First-principles data

In the lab, TaYO4 (C2/c) shows b = 10.922 Å (powder X-ray diffraction, on the paper's own axes). In the lab, TaYO4 (phase not stated) at ambient pressure shows a density of 7.5 g/cm³ (Nb-activated phosphor).
Q: What does DFT-HSE06 give for M-TaYO$_{4}$ (P = 3 GPa)?
A: The a is 6.932 Å, the lattice constant b is 10.87 Å, the cell parameter along the c axis is 5.028 Å, the density is 7.700 g cm⁻³, the ⟨d$_{NN}$⟩ is 1.953 Å and the minimum first-shell distance around O is 1.856 Å.